Simulation summary

GGA-PBEsol predicts that Nb3CoIr2Al6 in Cmmm has an average DOS within approximately ±0.4 eV of the Fermi level of 0.374 states/eV per atom, a G_Hill of 93.43 GPa, a modulus of elasticity (Hill average) of 239.3 GPa, a max. Γ phonon freq. (computed cell) of 394.4 cm-1, a ν_H of 0.281 and a v_L (polycrystal) of 6.033 km/s. HSE06 hybrid DFT gives TaVIr2O8 in Immm, orthorhombic an average DOS within approximately ±0.4 eV of the Fermi level of 0.118 states/eV per atom and a maximum local spin moment of 1.073 Bohr magnetons. r2SCAN+SOC predicts that Zr3PdPt2Zn3In3 in Imm2, orthorhombic (under an applied pressure of 20 GPa) has an average DOS within approximately ±0.4 eV of the Fermi level of 0.317 states/eV per atom. HSE06 hybrid DFT gives Rb2KPdCl4F2 in C2/m, monoclinic an average DOS within approximately ±0.4 eV of the Fermi level of 0.273 states/eV per atom. HSE06 hybrid DFT predicts that Cr3WSb8 in P422 (-3.6% biaxial strain in the (110) plane, other dimensions held) has an average DOS within approximately ±0.4 eV of the Fermi level of 0.391 states/eV per atom, a spin polarization P close to the Fermi level of 21.54 % and a maximum local spin moment of 3.950 Bohr magnetons. r2SCAN meta-GGA predicts that La5Si2O12 in C2/m, monoclinic has an average DOS within approximately ±0.4 eV of the Fermi level of 0.554 states/eV per atom and a max. Γ phonon freq. (computed cell) of 699.4 cm-1. r2SCAN+SOC gives Zr2Zn in C2/m (on the lattice of Zr2Au) an average DOS within approximately ±0.4 eV of the Fermi level of 0.839 states/eV per atom. MS-PBEl predicts that Mg2Er in I4_1/amd, tetragonal has an average DOS within approximately ±0.4 eV of the Fermi level of 1.970 states/eV per atom, a spin polarization P close to the Fermi level of -55.43 % and a maximum local spin moment of 2.592 Bohr magnetons. In the lab, Mg2Er (P63/mmc) shows an ordered moment of 7.6 μB (for Er, 3.7 K, neutron powder diffraction). DFT-LDA gives titanium(IV) selenide (TiSe2) in Fd-3m, cubic (cell parameters taken from TiS2) an average DOS within approximately ±0.4 eV of the Fermi level of 0.328 states/eV per atom. PBEsol+D3(BJ) predicts that CuGeSb in P213 has an average DOS within approximately ±0.4 eV of the Fermi level of 0.430 states/eV per atom. HSE06 hybrid DFT gives Y4Ga3Si in Cm, monoclinic an average DOS within approximately ±0.4 eV of the Fermi level of 0.544 states/eV per atom, a G_Hill of 56.79 GPa, a modulus of elasticity (Hill average) of 136.4 GPa, a max. Γ phonon freq. (computed cell) of 289.9 cm-1, an excess enthalpy over a mechanical mixture of Cmcm YGa and Cmcm YSi of -9.375 meV atom⁻¹ and a ν_H of 0.201. GGA-PBEsol gives HfZr2Ti3Al6 in C2/m, monoclinic an average DOS within approximately ±0.4 eV of the Fermi level of 0.809 states/eV per atom, a G_Hill of 64.17 GPa, a modulus of elasticity (Hill average) of 162.4 GPa, a max. Γ phonon freq. (computed cell) of 316.7 cm-1, an excess enthalpy over a mechanical mixture of P4/mmm HfTiAl2 and P4/mmm ZrTiAl2 of 0.110 meV atom⁻¹ and a ν_H of 0.266.